First-principles data

According to DFT-r2SCAN, Ca₃LaAlAs₄ [Pnnm] has a mean atomic volume of 26.2 Å3/atom.
At the r2SCAN+rVV10 level, YMnAsTe [Pmmn] shows a mean atomic volume of 24.9 Å3/atom.
At the r2SCAN+rVV10 level, Rb₂HfW₃O₁₂ [R3̄m] shows a mean atomic volume of 15.5 Å3/atom.
At the DFT-r2SCAN level, CoNiB [Ima2] shows a mean atomic volume of 8.6 Å3/atom.
According to DFT-r2SCAN, Cu₅O₄F [P1̄] has a mean atomic volume of 12.4 Å3/atom.
According to r2SCAN+rVV10, ZrMnP₂S [Pbcm] (no spin) has a mean atomic volume of 14.9 Å3/atom.
At the r2SCAN+U level, VO [Cmcm] shows a mean atomic volume of 10.0 Å3/atom. When VO (Fm-3m) is measured, the volume is 8.74 Å³/atom (diffraction).
According to r2SCAN+U, LiFeO₂ [Pna2₁] has a mean atomic volume of 11.0 Å3/atom.
At the r2SCAN+rVV10 level, Li₂₅CaBi₉ [P6₃/mcm] shows a mean atomic volume of 21.3 Å3/atom.
At the DFT-r2SCAN level, LiFe₄N₄ [P4̄] shows a mean atomic volume of 10.3 Å3/atom.
According to DFT-r2SCAN, LiGaAl₂As₂Se₂ [P4̄m2] has a mean atomic volume of 22.9 Å3/atom.
According to DFT-r2SCAN, ZnScN [Pmma] has a mean atomic volume of 12.3 Å3/atom.
According to DFT-r2SCAN, Zr₂Zn₂In [P4/mbm] (no spin) has a mean atomic volume of 19.1 Å3/atom.
At the DFT-r2SCAN level, BaSr6Ga4HfTa4O24 [P1] shows a mean atomic volume of 12.7 Å3/atom.
According to r2SCAN+rVV10, Y₄TiSb₅ [I4/m] has a mean atomic volume of 28.1 Å3/atom.
At the DFT-PBEsol level, Y4Sc5Zr2Rh9B16 [P6/mmm] shows a mean atomic volume of 12.4 Å3/atom.
At the r2SCAN+rVV10 level, CoNi₂P [C2] shows a mean atomic volume of 10.5 Å3/atom.
According to optB86b-vdW, BiGaO3 [Cm] has a mean atomic volume of 13.2 Å3/atom.
At the r2SCAN+rVV10 level, ScGe₃As₅ [P3m1] shows a mean atomic volume of 22.7 Å3/atom.
According to DFT-r2SCAN, WB [I41/amd] has a mean atomic volume of 14.6 Å3/atom.
At the DFT-r2SCAN level, NbCoPd7 [Imm2] shows a mean atomic volume of 14.8 Å3/atom.
At the DFT-PBEsol level, La₃Re₃O₁₁ [Pn3̄] shows a mean atomic volume of 12.2 Å3/atom.
At the DFT-r2SCAN level, Ba2ScCrN4 [P-1] shows a mean atomic volume of 17.0 Å3/atom.
According to r2SCAN+rVV10, BiNbO5 [P-1] has a mean atomic volume of 13.8 Å3/atom.